GGA-PBEsol run on In5Ga3P8 (C2) finished: average volume per atom = 22.4 Å^3/atom
MACE-MPA-0+D3(BJ) (machine-learned potential) run on trigonal ZnHg2STe2 (No. 156) (remark: without LO-TO splitting) finished: maximum zone-center phonon frequency (no LO-TO splitting) = 243 1/cm
PBE+D3 run on monoclinic Sn2GeGa (No. 8) finished: bulk elastic modulus = 54 GPa
GGA-PBE run on monoclinic AuCoSe4 (No. 14), +1% biaxial strain in the (001) plane finished: cell parameter a = 6.572 Å, lattice parameter b = 6.074 Å, unit cell dimension c = 6.000 Å, crystal density = 7.942 g/cm^3, average nearest-neighbor distance = 2.461 Å, shortest Au–neighbor distance in the first coordination shell = 2.582 Å
PET-OMAD-S (machine-learned potential) run on Zr4CP4 (I4/mmm) finished: isotropic shear modulus μ (Hill approximation) = 16.95 GPa, Young's modulus (Voigt–Reuss–Hill average) = 47.83 GPa, single-crystal elastic constant C11 = 167.7 GPa, single-crystal elastic constant C12 = 77.66 GPa, single-crystal elastic constant C13 = 61.49 GPa, single-crystal elastic constant C33 = 103.2 GPa
rev-vdW-DF2 run on trigonal Sn2Sb2O5 (No. 164), on the lattice of Ge2Sb2O5 finished: density of states N(E) averaged over approximately E_F ± 0.2 eV = 0.119 states/eV per atom
GGA-PBE run on CoZnTe2 (P3m1) finished: total magnetic moment per atom = 0.51 Bohr magnetons per atom
WC run on Cu3Au-type AuAg3 finished: density of states N(E) averaged over approximately E_F ± 0.2 eV = 0.307 states/eV per atom, mean Fermi velocity ⟨v_F⟩ = 10.73 10⁵ m/s
GGA-PBE run on tetragonal ZrHf2SiO8 (No. 119) (remark: doubtful: it includes the strain energy of another functional's geometry) finished: ΔE_f = -3.15 eV atom⁻¹
r²SCAN+rVV10 run on trigonal HgInB2C2 (No. 164) finished: density of states N(E) averaged over approximately E_F ± 0.2 eV = 0.307 states/eV per atom
GW (G0W0 from PBE) run on cubic perovskite yttrium monoaluminate (No. 221) finished: calculated electronic band gap = 4.58 eV
PBEsol0 run on Sc4AlGaN6 (C2/m), +2.4% biaxial strain in the (001) plane finished: calculated electronic band gap = 2.33 eV
SCAN run on tetragonal ordered AlAs0.25Sb0.75 (No. 121), +1.2% biaxial strain in the (001) plane finished: calculated E_g^dir = 1.162 eV
PET-MAD-S 1.6 (machine-learned potential) run on orthorhombic Nb2ZrHfO8 (No. 25), at 7.5 GPa finished: average volume per atom = 10.4 Å^3/atom
MACE-MPA-0 (machine-learned potential) run on monoclinic AlInO3 (No. 8) finished: average volume per atom = 11.8 Å^3/atom
HSE06@PBE run on SnSSe, nanosheet finished: ionization energy = 6.61 eV
PET-OMat-S (machine-learned potential) run on PdNi6 (Immm), -0.8% biaxial strain in the (010) plane finished: strain energy E_s = 0.928 meV atom⁻¹, mean biaxial stress (tension positive) = -1.674 GPa
r²SCAN+D3(BJ)-ATM run on MgZnHgTe3 (C2221) finished: hole eff. mass (directional harmonic avg.) = 0.326 m0
GGA-PBE run on ScAlO3 (R3m), +2% uniaxial strain along [11-20] finished: calculated electronic band gap = 4.16 eV
HSE06@PBE run on trigonal ZnCd2S2Se (No. 156) finished: calculated E_g^dir = 1.431 eV
PW91 run on hexagonal Pb3Y2Cd3 (No. 187) finished: ΔE_f = -0.09 eV atom⁻¹
HSE run on monoclinic TiZnTl2S4 (No. 12) finished: calculated E_g^dir = 1.082 eV
GGA-PBEsol run on tetragonal cobaltous oxide (No. 131) finished: density of states N(E) averaged over approximately E_F ± 0.2 eV = 1.102 states/eV per atom, mean Fermi velocity ⟨v_F⟩ = 1.630 10⁵ m/s, spin polarization around the Fermi energy = -61.67 %, largest local magnetic moment (spin contribution) = 0.411 μ_B; vs measured: CoO (NaCl type): ordered moment = 3.8 μB (for Co, low temperature, type 2 structure, moment 11.5 deg from [001], neutron diffraction)
PBE+D3 run on WZ indium monophosphide finished: CBM effective mass = 0.06 m0; vs measured: InP (P63mc): electron mass = 0.078 m_e (nanostructure, along c, magneto-photoluminescence up to 29 T)
GGA-PBEsol run on monoclinic W2ZnCdO8 (No. 3), +1.5% shear strain between [001] and [010] finished: strain energy E_s = 0.501 meV atom⁻¹, shear stress τ = 0.901 GPa
r²SCAN run on orthorhombic rubidium graphite (No. 70), -2.25% uniaxial strain along [010] finished: largest Rb–ligand distance in the first coordination shell = 3.192 Å, mean ε_trans = 0.287 %
DFT-LDA run on orthorhombic Zr2SrBaO6 (No. 38), +1.2% uniaxial strain along [001] finished: CBM effective mass = 0.51 m0
MACE-MPA-0+D3(BJ) (machine-learned potential) run on Y2Sc3AlN6 (Cm) finished: ΔE_f = -1.79 eV atom⁻¹
r²SCAN run on triclinic V4BiLiO12 (No. 2), at 5 GPa finished: average volume per atom = 11.3 Å^3/atom
GGA-PBEsol run on tetragonal PdFe2Ru (No. 123) (remark: doubtful) finished: cell parameter a = 3.010 Å, unit cell dimension c = 5.713 Å, crystal density = 10.24 g/cm^3, average nearest-neighbor distance = 2.550 Å, shortest Pd–neighbor distance in the first coordination shell = 2.590 Å, largest Pd–ligand distance in the first coordination shell = 3.010 Å
GGA-PBEsol run on hexagonal Zn2PI (No. 187) finished: calculated electronic band gap = 0.00 eV
DFT-LDA run on trigonal BiCuSbCl (No. 156), at 1 GPa finished: CBM effective mass = 0.28 m0